First-principles data

crystal & symmetry & case & theory & computed band gap Eg [eV] & measured \\
\hline
Pd & Fm3̄m, cubic & +1.12% shear deformation between [110] and [001] & LDA & 0.00 & unstrained Pd (Fm-3m): band gap 0 eV (a metal, no gap) \\
zinc-blende AlP & F-43m & at 2 GPa & HSE & 2.32 & AlP (F-43m) at ambient pressure: band gap 2.45 eV (300 K, indirect) \\
Pb & Fm3̄m, cubic & - & TPSS & 0.00 & band gap 0 eV (a metal, no gap) \\
SiC & P3m1 & +2% uniaxial strain along [1-100], other dimensions held & HSE & 1.54 & unstrained SiC (3C): band gap 2.3 eV (indirect; same value listed for 0 K and room temperature) \\
cubic BAs & - & +1.5% equibiaxial strain in (001) & PBE+D3 & 0.88 & unstrained BAs (zincblende, F-43m): band gap 1.83 eV (single crystal, UV-Vis transmission) \\
rock-salt PbSe & Fm3̄m, cubic & -1.5% equibiaxial strain in (111) & GGA-PBE & 0.21 & unstrained PbSe (halite, Fm-3m): band gap 0.27 eV \\
half-Heusler VFeSb & - & external pressure of 8 GPa & LDA & 0.29 & - \\
α-KHF₂ & I4/mcm, tetragonal & - & HSE06@PBE & 9.42 & - \\
Ge₂Si & Fm3̄m, cubic & - & GGA-PBE & 0.00 & - \\
zinc-blende AlAs & - & - & SCAN & 1.76 & band gap 2.16 eV \\
BeTe & F-43m & - & HSE06@PBE & 2.57 & band gap 2.8 eV (zinc blende, 300 K, indirect, optical reflection) \\
Cu3Au-type VIr₃ & - & - & r2SCAN+rVV10 & 0.00 & - \\
Cd₃HgS₄ & P4̄m2, tetragonal & - & PBEsol0 & 2.04 & - \\
SrZn2Sb2 & P-3m1 & on the lattice of CaZn2Sb2 & revTPSS & 0.00 & unstrained SrZn2Sb2 (P-3m1): band gap 0.27 eV (polycrystal, thermal gap from the Seebeck maximum) \\
Ti₂CSn MAX phase & - & -1% uniaxial strain parallel to [0001] & PW91 & 0.00 & - \\
LiAu5 & F-43m & - & PBE+D3(BJ) & 0.00 & - \\
B4 ZnO & - & - & RPBE & 0.76 & band gap 3.25 eV \\
antiperovskite Sc₃InN & Pm3̄m, cubic & - & LDA & 0.00 & - \\
BN & F4̄3m, cubic & external pressure of 4 GPa & GW (G0W0 from PBE) & 6.07 & BN (cubic, F-43m) at ambient pressure: band gap 6.0 eV \\
KBr & Fm3̄m, cubic & fixed KI cell & HSE06@PBE & 5.09 & unstrained KBr (rock salt, Fm-3m): band gap 7.4 eV (mostly low-temperature values) \\
cubic BaF2 & Fm-3m & at 10 GPa & GW (G0W0 from PBE) & 10.05 & BaF2 (cubic fluorite, Fm-3m) at ambient pressure: band gap 11.0 eV \\
rock-salt CaS & Fm-3m & +1.6% biaxial strain in the (111) plane, other dimensions held & HSE & 3.39 & unstrained CaS (Fm-3m): band gap 4.41 eV \\
wurtzite CdSe & P6₃mc, hexagonal & external pressure of 3 GPa & GLLB-SC & 1.66 & CdSe (α, P63mc) at ambient pressure: band gap 1.74 eV (298 K) \\
ScInN2 & P4/mmm & - & SCAN & 0.96 & - \\
shandite-type Ni₃Sn₂S₂ & R3̄m, rhombohedral & +0.75% equibiaxial strain in (0001) & LDA & 0.00 & unstrained Ni3Sn2S2 (R-3m): band gap 0 eV (metallic, no gap) \\
In2AlSbAs2 & I-4m2 & - & r²SCAN & 0.45 & - \\
half-Heusler TiPdGe & - & - & HSE03 & 0.85 & - \\
KAs₄O₆Br & P6/mmm, hexagonal & fixed KAs₄O₆Cl cell & HSE06@PBE & 4.25 & - \\
Na2Te & Fm-3m & -2% uniaxial strain along [001] & r²SCAN & 2.70 & - \\
BeZnSe₂ & R3m, rhombohedral & (0001) plane strained biaxially by +1.5%, remaining dimensions unchanged & HSE06@PBE & 3.29 & - \\
β-AgI & P6₃mc, hexagonal & external pressure of 1 GPa & PBE0 & 2.72 & AgI (P63mc) at ambient pressure: band gap 2.8 eV \\
wurtzite GaN & P63mc & -2.25% biaxial strain in the (0001) plane, other dimensions held & r²SCAN & 2.74 & unstrained GaN (wurtzite, P63mc): band gap 3.4 eV (at Γ) \\